[PBEsol] 4H-Ag in P63/mmc, +1.5% uniaxial strain along [1-100]: cell volume per atom = 16.7 Å³ per atom [measured: unstrained Ag (P63/mmc): volume = 18.04 Å³/atom (diffraction)]
[SevenNet-l3i5 (machine-learned potential)] manganese bismuthide (MnBi) in P63/mmc, no. 194, +1.2% biaxial strain in the (0001) plane: cell volume per atom = 23.6 Å³ per atom [measured: unstrained MnBi (P63/mmc): volume = 24.50 Å³/atom (diffraction)]
[GFN1-xTB (tight binding)] InGaAl2P4 in P3m1, no. 156, P3m1 order with 30% unlike pairs: cell volume per atom = 22.8 Å³ per atom
[GFN1-xTB (tight binding)] TaSi4C5 in P3m1, no. 156: cell volume per atom = 11.8 Å³ per atom
[rev-vdW-DF2] ordered W0.5Mo0.5Te2 in P-6m2, no. 187, +2% biaxial strain in the (0001) plane: cell volume per atom = 26.2 Å³ per atom
[PBE] CoNiSi4 in P4/mmm, no. 123, +1.5% biaxial strain in the (001) plane: cell volume per atom = 13.3 Å³ per atom
[PBEsol] Pt7PdGeSi7 in Pm, no. 6, -0.75% uniaxial strain along [001]: cell volume per atom = 15.0 Å³ per atom
[PBEsol] ZrTiPd2Sn2 in P-4m2, no. 115, at 4 GPa: cell volume per atom = 19.5 Å³ per atom
[PBEsol] defect chalcopyrite zinc gallium sulfide in I-4, no. 82: cell volume per atom = 20.4 Å³ per atom
[rigid-ion Morse (force field)] ZrO2 in P42/nmc, +0.5% uniaxial strain along [001] (remark: doubtful): cell volume per atom = 11.0 Å³ per atom [measured: unstrained ZrO2 (P42/nmc): volume = 11.13 Å³/atom (diffraction)]
[PBEsol] MgZnO2 in P4mm, +0.75% uniaxial strain along [001]: cell volume per atom = 9.6 Å³ per atom
[PBEsol] Hf2TiO6 in P-3m1, no. 164, at 5 GPa: cell volume per atom = 10.0 Å³ per atom
[r2SCAN+rVV10] Pb3S2Te in I4/mmm, no. 139, -0.5% uniaxial strain along [001]: cell volume per atom = 28.9 Å³ per atom
[LDA] 2H-PbI2 in P-3m1: cell volume per atom = 39.1 Å³ per atom [measured: volume = 41.79 Å³/atom (diffraction)]
[PBE] CsLaNF in R3m, no. 160, -1.5% uniaxial strain along [11-20]: cell volume per atom = 22.9 Å³ per atom
[r2SCAN+D4] NaInBr4 in P3m1, no. 156: cell volume per atom = 27.6 Å³ per atom [measured: NaInBr4 (P212121): volume = 32.80 Å³/atom (diffraction)]
[PBEsol] BaSrHf2O6 in P4/mmm, no. 123: cell volume per atom = 14.0 Å³ per atom
[PBE] Hf3ZrN2 in Amm2, -1.5% biaxial strain in the (100) plane: cell volume per atom = 15.3 Å³ per atom
[LDA] RuCoSi4 in P4/mmm, no. 123, at 16 GPa: cell volume per atom = 12.5 Å³ per atom
[r²SCAN] MgZnGe2O6 in Cm, no. 8: cell volume per atom = 10.8 Å³ per atom
[GFN1-xTB (tight binding)] ordered Sn0.875Si0.125 in P-43m, no. 215: cell volume per atom = 32.5 Å³ per atom
[MACE-MPA-0 (machine-learned potential)] Hf2VN3 in P-3m1, -2.4% biaxial strain in the (11-20) plane: cell volume per atom = 10.4 Å³ per atom
[GFN1-xTB (tight binding)] Ga3AlAs4 in P3m1: cell volume per atom = 23.4 Å³ per atom
[MACE-MPA-0 (machine-learned potential)] NaCrSe2 in R-3m, no. 166: cell volume per atom = 21.3 Å³ per atom [measured: volume = 20.50 Å³/atom (300 K, diffraction)]
[MACE-MPA-0 (machine-learned potential)] ordered Hf0.5Ti0.5Ge in Pmma, no. 51, +2.4% biaxial strain in the (001) plane (remark: doubtful): cell volume per atom = 17.9 Å³ per atom
[LDA] ordered In0.5Ga0.5S in Pmn21, no. 31: cell volume per atom = 20.8 Å³ per atom
[MACE-MPA-0 (machine-learned potential)] La2FeSiO6 in P4/mmm, no. 123: cell volume per atom = 11.6 Å³ per atom
[PBEsol] iron monoantimonide (FeSb) in P63/mmc, no. 194 (remark: not the ground state): cell volume per atom = 16.7 Å³ per atom
[CHGNet 0.3.0 (machine-learned potential)] cadmium diarsenide (CdAs2) in I4122, no. 98, +3% biaxial strain in the (001) plane: cell volume per atom = 26.9 Å³ per atom
[PBEsol] WAg in Pm-3m, no. 221: cell volume per atom = 16.0 Å³ per atom
[r²SCAN] cubic AlBiO3: cell volume per atom = 10.6 Å³ per atom
[PBE] MnVN2 in R-3m: cell volume per atom = 8.7 Å³ per atom